First-principles data

We ran AM05 on cubic Li2InSn (space group #225) and found that its mean atomic volume is 19.2 Å3/atom.
When tetragonal Pb2ZrTiO6 (space group #123) (external pressure of 5 GPa) is calculated with r2SCAN+rVV10, the mean atomic volume is 12.8 Å3/atom.
When CuAu-I-type NiMn is calculated with DFT (PBE), the mean atomic volume is 12.4 Å3/atom. In experiments on NiMn (P4/mmm), the volume is 11.89 Å³/atom (diffraction).
We ran PET-OMAD-S (machine-learned potential) on tetragonal Ga5Te3S2 (space group #139) and found that its mean atomic volume is 22.0 Å3/atom.
When BaSn5 (space group P6/mmm) is calculated with MACE-MPA-0 (machine-learned potential), the mean atomic volume is 30.3 Å3/atom.
We ran DFT (PBEsol) on tetragonal Pb2CoZnS4 (space group #123) and found that its mean atomic volume is 24.0 Å3/atom.
When trigonal Mo7RuN8 (space group #164) ((0001) in-plane biaxial strain of -1.5%) is calculated with PET-OMAD-S (machine-learned potential), the mean atomic volume is 9.6 Å3/atom.
We ran SevenNet-0+D3(BJ) (machine-learned potential) on rhombohedral Y2ScGaN4 (space group #166) (under uniaxial strain of -1.5% in the [1-100] direction) and found that its mean atomic volume is 12.3 Å3/atom.
When TaWSe2Te2 (space group P-6m2) (+0.75% biaxial strain in the (0001) plane) is calculated with PBE+D3(BJ), the mean atomic volume is 22.6 Å3/atom.
We ran optB86b-vdW on CsCl-type AuLi (space group #221) and found that its mean atomic volume is 14.8 Å3/atom.
We ran DFT (PBE) on cubic MnZn3 (space group #221) (remark: not the ground state) and found that its mean atomic volume is 13.6 Å3/atom. Experiment gives it a volume of 14.38 Å³/atom (diffraction).
We ran CHGNet 0.3.0 (machine-learned potential) on cubic CrSi (space group #198) (under uniaxial strain of +1% in the [111] direction) and found that its mean atomic volume is 12.2 Å3/atom. Experimentally, unstrained CrSi (P213) has a volume of 12.33 Å³/atom (diffraction).
We ran DFT (PBE) on orthorhombic SnGe (space group #25) (under uniaxial strain of -1% in the [010] direction) and found that its mean atomic volume is 29.8 Å3/atom.
We ran rigid-ion Morse (force field) on orthorhombic TiZr2O6 (space group #71) (external pressure of 1.5 GPa) and found that its mean atomic volume is 10.6 Å3/atom.
We ran DFT (PBEsol) on monoclinic Na3LiNb4O12 (space group #5) and found that its mean atomic volume is 13.5 Å3/atom.
When monoclinic Ga5N2As3 (space group #5) ((100) in-plane biaxial strain of -2%) is calculated with PET-OMat-S (machine-learned potential), the mean atomic volume is 17.5 Å3/atom.
When orthorhombic HfSiC2 (space group #25) is calculated with rev-vdW-DF2, the mean atomic volume is 12.4 Å3/atom.
When cubic CeO2 ((111) in-plane biaxial strain of +1.5%) is calculated with PBE+D3, the mean atomic volume is 13.7 Å3/atom. Experiment gives unstrained CeO2 (Fm-3m) a volume of 13.20 Å³/atom (diffraction).
We ran PET-OMat-S (machine-learned potential) on wurtzite CdTe ((0001) in-plane biaxial strain of +2%) and found that its mean atomic volume is 37.3 Å3/atom. Experimentally, unstrained CdTe (F-43m) has a volume of 34.01 Å³/atom (diffraction).
When rhombohedral SnSi3 (space group #160) is calculated with MACE-MPA-0 (machine-learned potential), the mean atomic volume is 24.0 Å3/atom.
We ran PBE+D3(BJ) on TiSn2Te6 (space group P-3m1) and found that its mean atomic volume is 28.6 Å3/atom.
We ran PET-MAD-S 1.6 (machine-learned potential) on rhombohedral In2NSb (space group #160) and found that its mean atomic volume is 23.8 Å3/atom.
We ran SevenNet-l3i5 (machine-learned potential) on orthorhombic KBiZr2O6 (space group #38) and found that its mean atomic volume is 15.0 Å3/atom.
When orthorhombic Na2EuIn4 (space group #63) is calculated with PBE+U, the mean atomic volume is 30.0 Å3/atom.